Simulation summary

Q: What does PET-OMat-S (machine-learned potential) give for rock-salt NpSb?
A: The V/N is 30.6 Å^3/atom.
As measured, NpSb (Fm-3m) has a volume of 30.58 Å³/atom (diffraction).

Task: estimate the r2SCAN result for Mg4La2PtCu [Amm2].
Answer: V/N 23.4 Å^3/atom

Q: What does PET-OMAD-S (machine-learned potential) give for tetragonal Sc3RuPd2 [P4/mmm]?
A: The V/N is 16.8 Å^3/atom.

Q: What does PBEsol give for trigonal BaMoWO6 [P312]?
A: The V/N is 15.2 Å^3/atom.

Q: What does PBEsol give for tetragonal Sc2SbTe [P4/mmm]?
A: The V/N is 24.4 Å^3/atom.

Task: estimate the vdW-DF3-opt1 result for tetragonal VPd2Cu [P4/mmm].
Answer: V/N 13.5 Å^3/atom

Q: What does r2SCAN+D3(BJ) give for trigonal TeP2O6Cl2 [P-3]?
A: The V/N is 19.3 Å^3/atom.

Task: estimate the r2SCAN result for hexagonal Hf4AuGaN2 [P-6m2].
Answer: V/N 15.6 Å^3/atom